Crystal & Symmetry & System & Functional & Remark & Result & lab value \\
\hline
monoclinic N3 Nb1 Ti1 Zr1 & C2, #5 & - & LDA (VWN) & - & density of states within about 0.4 eV of the Fermi level 0.411 states/eV per atom & - \\
Na2PtO2 & Immm & neutral Na-on-Pt antisite, under -1.2% of biaxial strain in the (001) plane, 35-atom cell, from the pure elements & DFT (PBE) & - & formation energy -0.8 eV & - \\
InAgRb2Cl6 double perovskite & - & - & DFT (PBE) & - & birefringence (extraordinary less ordinary index) 0.000 & - \\
Hg3S2Te & P3m1 & Mn substituting for Hg (next to 3 S and 1 Te), 1 in 12 & DFT (PBEsol) & doubtful: it includes the strain energy of another functional's geometry & substitution energy 0.1 eV & - \\
tetragonal Bi1 Ca1 F1 Zn1 & P4/nmm, #129 & (100)-oriented surface, 8.4 Å film & HSE06@PBE & - & electron affinity 2.4 eV & - \\
orthorhombic niobia & Pmmn, #59 & (010)-oriented surface, 12.9 Å film & DFT-LDA & - & ionization potential 6.0 eV & Nb2O5 (phase not stated): ionisation energy 7.79 eV \\
HfTiS4 & P-3m1 & neutral Hf interstitial, 24-atom cell & PBE+D3(BJ) & - & largest shift of a host atom 0.155 Å & - \\
tetragonal C1 N1 Ti2 & P4/mmm, #123 & (110)-oriented surface, 8.5 Å film & DFT (PBE) & - & density of states within about 0.2 eV of the Fermi level 0.262 states/eV per atom & - \\
trigonal Hg2 Mg1 S2 Se1 & P3m1, #156 & (11-20)-oriented surface, 6.3 Å film & DFT (PBEsol) & - & calculated band gap 1.3 eV & - \\
monoclinic indium monoiodide & C2/c, #15 & Cd-for-In substitution, 1 in 14 & PET-MAD-S 1.6 (machine-learned potential) & - & substitution energy 0.7 eV & - \\
3C-SiC & F-43m & (110) surface, 6.2 Å film, hydrogen-capped & DFT (PBEsol) & - & electron affinity 2.8 eV & - \\
InGaO$_{3}$ II & - & (10-10)-oriented surface, 5.7 Å film & DFT-LDA & - & electron affinity 5.2 eV & - \\
MgAl5 & C2/m & (010) surface, 7.3 Å film & DFT (PBEsol) & - & density of states within about 0.2 eV of the Fermi level 0.481 states/eV per atom & - \\
InAlSbBi & R3m & (11-20) surface, 9.2 Å film & hybrid DFT (HSE06) & - & electron affinity 3.6 eV & - \\
trigonal As1 In3 N1 Sb1 & P3m1, #156 & (11-20)-oriented surface, 4.2 Å film & DFT (PBE) & - & surface energy 0.1 J/m² & - \\
monoclinic ordered Hf$_{0.5}$Zr$_{0.5}$Se$_{2}$ & P2$_{1}$/m, #11 & two-dimensional (2D) nanosheet, 2 layers & PBE+D3(BJ) & - & mean distance to the nearest neighbour 2.673 Å; height between the outermost atoms 9.274 Å; mean spacing of the layers 6.077 Å & - \\
K2CaC2O6 & R-3m & Sr substituting for K, 25% Sr & mBJ & - & net spin moment of the cell 1 μB; largest spin moment on one atom 0.210 μB & - \\
rutile vanadium(IV) oxide & - & (100)-oriented surface, 9.1 Å film & DFT (PBEsol) & - & surface energy 0.7 J/m² & - \\
Re & P63/mmc & - & DFT (PBE) & - & volume 15 Å³ per atom & - \\
orthorhombic Al3 Zn2 & Immm, #71 & (010)-oriented surface, 14.2 Å film & DFT (PBEsol) & - & mean distance to the nearest neighbour 2.750 Å; distance between the film's outermost nuclei 12.52 Å; shortest distance between two atoms 2.724 Å & - \\
trigonal ordered Cd$_{0.5}$Zn$_{0.5}$S$_{0.5}$Se$_{0.5}$ & P3m1, #156 & - & HSE06@PBE & - & calculated smallest direct gap 1.997 eV & Cd0.5Zn0.5S0.5Se0.5 (wurtzite, P63mc): band gap 2.43 eV (film, 300 K, optical transmission) \\
Sn4Se5S3 & Cm & sheet, 1 layer & HSE06@PBE & doubtful & electron affinity 5.0 eV & - \\
orthorhombic Mo1 Si6 W2 & C222, #21 & Ta-for-Mo substitution, 1 in 4 & WC & - & calculated gap between filled and empty levels 0.000 eV & - \\
Li4NH & I41/a & (001) surface, 4.9 Å film & HSE06@PBE & - & calculated smallest direct gap 2.089 eV & - \\
trigonal Al2 Zn1 & P-3m1, #164 & In-for-Al substitution (next to 12 Al), 1 in 16 & DFT (PBEsol) & - & lattice constant a 2.867 Å; lattice constant c 13.47 Å; mean distance from the doped site to its 12 nearest neighbours 2.902 Å; change in volume per atom 2.588 % & - \\
Sc2AlGaO6 & R3 & - & DFT (PBEsol) & - & calculated band gap 4.8 eV & - \\
monoclinic ordered Cd$_{0.4}$Zn$_{0.6}$S & Cm, #8 & Ga-for-Cd substitution (site 1 of 2), 1 in 6 & AM05 & doubtful: the moment doesn't fit the electron count, so bands are partly filled on this k-mesh & net spin moment of the cell 0.778 μB; largest spin moment on one atom 0.226 μB & - \\
trigonal platinum disulphide & P-3m1, #164 & two-dimensional (2D) nanosheet, 3 layers & PBE+D3(BJ) & - & cleavage energy 0.6 J/m² & - \\
cubic Co3 Fe1 & Pm-3m, #221 & neutral antisite Fe on the Co sublattice, 32-atom cell, Co-rich & MACE-MPA-0 (machine-learned potential) & - & formation energy 0.0 eV & - \\
B2 cobalt monoaluminide & Pm-3m, #221 & Zn-for-Al substitution, 6.25% Zn & AM05 & - & density of states within about 0.4 eV of the Fermi level 0.458 states/eV per atom & - \\
monoclinic ordered W$_{0.75}$Mo$_{0.25}$SeTe$_{0.25}$S$_{0.75}$ & Pm, #6 & - & PBE+D3(BJ) & - & formation energy -0.7 eV per atom & - \\
orthorhombic Ag3 In4 & Amm2, #38 & - & AM05 & - & density of states within about 0.4 eV of the Fermi level 0.339 states/eV per atom & - \\